First-principles data

Calculations on orthorhombic Fe3Co5B4 (Amm2) (+3% uniaxial strain along [010]) with PET-OMat-S (machine-learned potential) yield a volume of 8.9 Å³ per atom.
With PET-OMat-S (machine-learned potential), we obtain for tetragonal ThCr2Si2 (I4/mmm) (+2% biaxial strain in the (001) plane) a volume of 17.5 Å³ per atom.
With optB88-vdW, we obtain for cubic BaSrHf2O6 (Fm-3m) a volume of 14.4 Å³ per atom.
Calculations on B2 MgAu (-1.5% biaxial strain in the (111) plane) with GGA-PBE yield a volume of 17.7 Å³ per atom. In the lab, unstrained MgAu (Pm-3m) shows a volume of 17.31 Å³/atom (diffraction).
With TPSS, we obtain for fcc elemental chromium a volume of 11.5 Å³ per atom. In the lab, Cr (Fm-3m) shows a volume of 12.46 Å³/atom (diffraction).
Calculations on Mo10Ge3Si3 (Fmm2) (-1.2% uniaxial strain along [100]) with PET-OMat-S (machine-learned potential) yield a volume of 14.7 Å³ per atom.
Calculations on rhombohedral PbMgSSe (R3m) (at 6 GPa) with r2SCAN+rVV10 yield a volume of 24.4 Å³ per atom.
With GGA-PBEsol, we obtain for rhombohedral Ga8P5As2Sb (R3m) a volume of 21.7 Å³ per atom.